Computed values

* LuSbS3 in Pnma, #62, (103)-oriented surface: r²SCAN+rVV10 surface formation energy 0.4 J/m2
* Cs3AsTe3 in R3m, #160, (11-20)-oriented surface: r²SCAN+rVV10 IP 3.1 eV
* PbZr2SnSe6 in R-3, #148: DFT-r2SCAN bulk elastic modulus 35 GPa
* Sr3GeS2 in C2/m, #12: r²SCAN+rVV10 magnetic moment 0.0 Bohr magnetons per atom
* Ga3Se2S in C2/m, #12: r²SCAN+rVV10 mass density 4.59 g/cm^3, signed distance to the hull of all other phases (positive above) 28 meV atom⁻¹, E_coh 3.61 eV per atom
* ordered CdSe0.5S0.5 in Pmc21, #26: DFT-r2SCAN magnetic moment 0.0 Bohr magnetons per atom
* KHf2V3O12 in R-3c, #167: r²SCAN+U shear modulus G 38 GPa, tensile modulus 101 GPa
* LiCrO2 in Pnma, #62: DFT-r2SCAN volume per atom 8 A^3/atom; vs expt.: LiCrO2 (R-3m): volume 8.76 Å³/atom (diffraction)
* GaAl2N3 in Pnnm, #58: DFT-r2SCAN bulk elastic modulus 201 GPa
* beta-In2Se3, carriers: both: HSE06 with spin-orbit coupling where it matters, at 300 K density of states effective mass for electrons mde with the HSE06 hybrid functional 0.45 m₀, HSE06 density-of-states hole mass mdh 3.22 m₀
* YMg3As3 in R-3, #148: TASK calculated band gap 1.9 eV
* Sc2O3 in Pbcn, #60: DFT-r2SCAN r2SCAN high-frequency relative permittivity 4.57; vs expt.: Sc2O3 (Ia-3): electronic permittivity 4 (from n squared)